First-principles data

Task: estimate the MS0 result for lithium on the zinc site (next to 6 La and 3 Mg) in MgLaZn (P31m) (1 of 9 replaced) (remark: doubtful: it includes the strain energy of another functional's geometry).
Answer: substitutional energy 0.91 eV

Task: estimate the r2SCAN0 result for Ga4Al4Se7S (P3m1).
Answer: computed largest spacing between adjacent energy levels near the Fermi level 2.613 eV and computed occupied-unoccupied gap 2.613 eV

Q: What does SevenNet-0+D3(BJ) (machine-learned potential) give for a 2D slab of Sn3Pt2S10 (C2/m) (layer count 2)?
A: The cleavage energy E_cl is 0.34 J/m2.

Q: What does r2SCAN+D3(BJ)-ATM give for the (010) facet of barytocalcite BaCaC2O6 (5.2-Å-thick slab)?
A: The electron affinity χ is 1.68 eV.

Q: What does r²SCAN give for Mn2Ga2Ge (P-3m1)?
A: The density of states within about 0.4 eV of the Fermi energy is 0.549 states/eV per atom, the spin polarisation near the Fermi level is -47.02 % and the largest single-site spin moment (m_max) is 2.720 Bohr magnetons.

Q: What does GGA-PBEsol give for Ba2Sr3CaO6 (C2)?
A: The ΔE_f is -2.76 eV per atom.

Task: estimate the r²SCAN result for Ga5Al2As4Sb3 (P1).
Answer: unit-cell parameter a 4.159 Å, b 4.160 Å and c-axis length 23.91 Å

Task: estimate the OFR2 result for Sb substituting for S (5-fold site) in NpS2 (P4/nmm) (12.5% Sb).
Answer: density of states within about 0.4 eV of the Fermi energy 1.150 states/eV per atom, spin polarisation near the Fermi level 69.15 %, total spin magnetic moment of the cell 11.74 Bohr magnetons and largest single-site spin moment (m_max) 3.246 Bohr magnetons

Task: estimate the HSE result for V2AgGa (P21/m).
Answer: mean atomic volume 14.7 Å3/atom

Task: estimate the MS0 result for iodine on the selenium site (site 5 of 5) in Mg3Cd3Se5Te (P3m1) (1 of 20 replaced) (remark: doubtful: it includes the strain energy of another functional's geometry).
Answer: substitutional energy 2.00 eV

Q: What does HSE give for MgCuAs (P3m1)?
A: The density of states within about 0.2 eV of the Fermi energy is 0.056 states/eV per atom.

Task: estimate the PET-OMat-S (machine-learned potential) result for GaAlSb2 (Pca2_1).
Answer: mean atomic volume 27.5 Å3/atom

Q: What does r²SCAN give for a neutral lead vacancy defect (next to 3 S, 2 Se and 1 Te) in Pb8S5SeTe2 (P2/m) (periodic cell with 32 atoms)?
A: The average outward relaxation of the first-neighbor shell around the defect is 0.061 Å and the maximum change in position of a host atom is 0.336 Å.

Task: estimate the HSE12s result for the (110) facet of Ni4Cu (I4/m) (3.9-Å-thick slab) (remark: doubtful: the cells may be in different spin or electronic states, so their differences needn't come from the stated change).
Answer: magnetic moment 0.80 Bohr magnetons per atom

Q: What does r2SCAN+SOC give for the (11-20) facet of NiAs-type IrSb (8.0-Å-thick slab)?
A: The electron work function is 5.01 eV.

Q: What does HISS give for TaNbMo2 (P4/mmm)?
A: The density of states within about 0.4 eV of the Fermi energy is 0.617 states/eV per atom.

Task: estimate the r²SCAN result for a neutral iridium vacancy defect (8-fold site) in MgIr2Sn2 (Pmmn) (periodic cell with 30 atoms).
Answer: density of states within about 0.4 eV of the Fermi energy 0.349 states/eV per atom

Task: estimate the r2SCAN0 result for Ba4N2ClI (C2/m).
Answer: computed bandgap 2.78 eV

Task: estimate the r2SCAN+SOC result for silver gallium telluride (R3m).
Answer: mean atomic volume 31.4 Å3/atom
Experiment gives AgGaTe2 (I-42d) a volume of 29.51 Å³/atom (diffraction).

Task: estimate the r²SCAN result for cerium on the niobium site in Cu3Nb2O8 (P-1) (1 of 4 replaced) (remark: not the ground state).
Answer: density of states within about 0.4 eV of the Fermi energy 0.112 states/eV per atom, spin polarisation near the Fermi level -9.76 %, total spin magnetic moment of the cell 5 Bohr magnetons and largest single-site spin moment (m_max) 0.669 Bohr magnetons

Task: estimate the GGA-PBEsol result for the (10-10) facet of Ti2Al (P-62m) (13.0-Å-thick slab).
Answer: density of states within about 0.2 eV of the Fermi energy 0.817 states/eV per atom

Task: estimate the r²SCAN result for a neutral germanium vacancy defect (next to 2 Ge, 5 Pt and 1 W) in WPt2Ge3 (Pmc2_1) (24-atom cell, μ_i = μ_i(pure element)).
Answer: energy of formation 2.26 eV

Q: What does HSE give for the (100) facet of Na4InBr5 (I4/m) (4.8-Å-thick slab)?
A: The electron affinity χ is 2.18 eV.

Task: estimate the MACE-MPA-0 (machine-learned potential) result for Sc4SnGeO4 (Cmmm).
Answer: mean atomic volume 16.7 Å3/atom

Task: estimate the PET-OMat-S (machine-learned potential) result for tetragonal TiIr.
Answer: mean atomic volume 15.1 Å3/atom
When TiIr (P4/mmm) is measured, the volume is 15.21 Å³/atom (diffraction).

Q: What does PBEsol0 give for selenium on the cadmium site in chalcopyrite cadmium silicon phosphide (1 of 10 replaced)?
A: The computed largest spacing between adjacent energy levels near the Fermi level is 2.462 eV and the computed occupied-unoccupied gap is 2.462 eV.
In experiments on undoped CdSiP2 (chalcopyrite, I-42d), the band gap is 2.34 eV (single crystal, 300 K, optical absorption edge).

Task: estimate the r²SCAN result for a neutral Sb-on-Te antisite in AuSbTe2 (Cmmm) (32-atom cell).
Answer: density of states within about 0.4 eV of the Fermi energy 0.452 states/eV per atom

Task: estimate the GGA-PBEsol result for indium on the silicon site in wurtz-stannite MgCu2SiSe4 (1 of 4 replaced).
Answer: substitutional energy 0.31 eV

Task: estimate the optB88-vdW result for CaLaRh4In2 (P-6m2).
Answer: density of states within about 0.2 eV of the Fermi energy 0.588 states/eV per atom

Q: What does HSE give for Cu4Zn4Al (I4/mmm)?
A: The density of states within about 0.2 eV of the Fermi energy is 0.178 states/eV per atom.

Task: estimate the r²SCAN result for indium on the aluminum site (site 1 of 3) in Ni4AuAl3 (P4/mmm) (1 of 12 replaced).
Answer: unit-cell parameter a 3.949 Å, c-axis length 6.414 Å, mean distance between the dopant and its 8 nearest neighbours 2.538 Å and lattice volume change on a per-atom basis 1.905 %

Q: What does GGA-PBEsol give for the (100) facet of europium dicarbide (I4/mmm) (3.8-Å-thick slab)?
A: The average nearest-neighbour interatomic distance is 1.709 Å, the separation of the film's two opposite outermost atomic planes is 2.164 Å and the smallest interatomic separation is 1.271 Å.